MACE-MPA-0+D3(BJ) (machine-learned potential) gives K2AgInF6 (Fm-3m) an average volume per atom of 18 Å^3/atom.
Experimentally, unstrained GaSe (P63mc) has a volume of 24.41 Å³/atom (diffraction). r2SCAN+D3(BJ)-ATM gives delta-GaSe (P63mc) (-2.4% biaxial strain in the (0001) plane) an average volume per atom of 24 Å^3/atom.
In experiments on Te (P3121), the volume is 33.99 Å³/atom (diffraction). SevenNet-l3i5 (machine-learned potential) predicts that trigonal Te (P3121) has an average volume per atom of 35 Å^3/atom.
GFN1-xTB (tight binding) gives ordered W0.5Mo0.5S2 (P-6m2) (remark: doubtful: it relaxed to a cell whose proportions differ from the given one's by over 8%) an average volume per atom of 17 Å^3/atom.